{"compound": "Mo3WSe8", "space_group": "Pmm2", "system": "+1.5% biaxial strain in the (010) plane", "method": "CHGNet 0.3.0+D3(BJ) (machine-learned potential)", "volume [Å³ per atom]": 20.2}
{"compound": "PTO", "space_group": "R3m", "experiment": "PbTiO3 (P4mm): volume = 12.68 Å³/atom (298 K, diffraction)", "method": "rev-vdW-DF2", "volume [Å³ per atom]": 12.5}
{"compound": "NbP", "space_group": "I41md", "system": "+3% biaxial strain in the (001) plane", "method": "PET-MAD-S 1.6+D3(BJ) (machine-learned potential)", "volume [Å³ per atom]": 16.2}
{"compound": "Ca1 Li4 N2", "space_group": "I4₁/amd", "system": "+2.4% biaxial strain in the (001) plane", "method": "PBE+D3(BJ)", "volume [Å³ per atom]": 13.1}
{"compound": "cubic cesium lead trifluoride", "space_group": "Pm3̄m", "experiment": "volume = 22.12 Å³/atom (diffraction)", "method": "PBE", "volume [Å³ per atom]": 23.5}
{"compound": "Fe2 Pd1 Pt1", "space_group": "P4/mmm", "system": "-3% biaxial strain in the (100) plane", "method": "EAM (force field)", "volume [Å³ per atom]": 12.7}
{"compound": "C2 Si1 Zr1", "space_group": "Cm", "system": "-3% uniaxial strain along [001]", "method": "PET-MAD-S 1.6 (machine-learned potential)", "volume [Å³ per atom]": 12.0}
{"compound": "Ge1 Si3", "space_group": "P3̄m1", "method": "PBE", "volume [Å³ per atom]": 21.2}
{"compound": "Pd4GeSi", "space_group": "P-6m2", "system": "at 2.5 GPa", "method": "PBEsol", "volume [Å³ per atom]": 14.1}
{"compound": "Cr1 Mo2 Zr1", "space_group": "P2/m", "method": "PBEsol", "volume [Å³ per atom]": 15.5}
{"compound": "Al1 Hf3 Si3 V1", "space_group": "Pm", "method": "PBEsol", "volume [Å³ per atom]": 16.2}
{"compound": "rutile WO2", "space_group": "P42/mnm", "system": "-2% biaxial strain in the (110) plane", "experiment": "unstrained WO2 (P21/c): volume = 11.09 Å³/atom (diffraction)", "method": "PBEsol", "volume [Å³ per atom]": 10.5}
{"compound": "Nb1 Si8 Ti1 V2", "space_group": "Pmm2", "system": "+1% biaxial strain in the (001) plane", "method": "PBE", "volume [Å³ per atom]": 14.1}
{"compound": "TaAl3", "space_group": "I4/mmm", "method": "optB88-vdW", "volume [Å³ per atom]": 16.0}
{"compound": "Cu2 Mg1 Nd2", "space_group": "P4/mbm", "experiment": "volume = 23.26 Å³/atom (diffraction)", "method": "MACE-MPA-0 (machine-learned potential)", "volume [Å³ per atom]": 23.5}
{"compound": "RuRh", "space_group": "P-6m2", "method": "MACE-MPA-0 (machine-learned potential)", "volume [Å³ per atom]": 13.9}
{"compound": "Pt2 Sn1 Te6", "space_group": "P3̄m1", "system": "-1% uniaxial strain along [1-100]", "method": "PBE+D3(BJ)-ATM", "volume [Å³ per atom]": 26.2}
{"compound": "Ge3 Ir1 La1", "space_group": "I4mm", "method": "PBE", "volume [Å³ per atom]": 20.4}
{"compound": "Al2 As1 P1", "space_group": "R3m", "system": "at 1.5 GPa", "method": "GFN1-xTB (tight binding)", "volume [Å³ per atom]": 21.0}
{"compound": "Ir1 Mn3 N1", "space_group": "P4̄m2", "experiment": "Ir1 Mn3 N1 (Pm-3m): volume = 11.98 Å³/atom (diffraction)", "method": "PBE", "volume [Å³ per atom]": 11.5}
{"compound": "indium monosulfide", "space_group": "R3m", "system": "at 1.5 GPa", "experiment": "InS (Pnnm) at ambient pressure: volume = 23.29 Å³/atom (diffraction)", "method": "PBE+D3(BJ)", "volume [Å³ per atom]": 24.9}
{"compound": "Ge3 N8 Si1 Sn2", "space_group": "Cm", "system": "+1% biaxial strain in the (001) plane", "method": "PET-OMAD-S (machine-learned potential)", "volume [Å³ per atom]": 10.9}
{"compound": "iridium monosilicide", "space_group": "Pm3̄m", "system": "at 1.5 GPa", "experiment": "IrSi (Pnma) at ambient pressure: volume = 13.99 Å³/atom (diffraction)", "method": "r2SCAN", "volume [Å³ per atom]": 13.2}
{"compound": "B8 N7 P1", "space_group": "Pm", "system": "+0.8% uniaxial strain along [010]", "method": "PBEsol", "volume [Å³ per atom]": 6.6}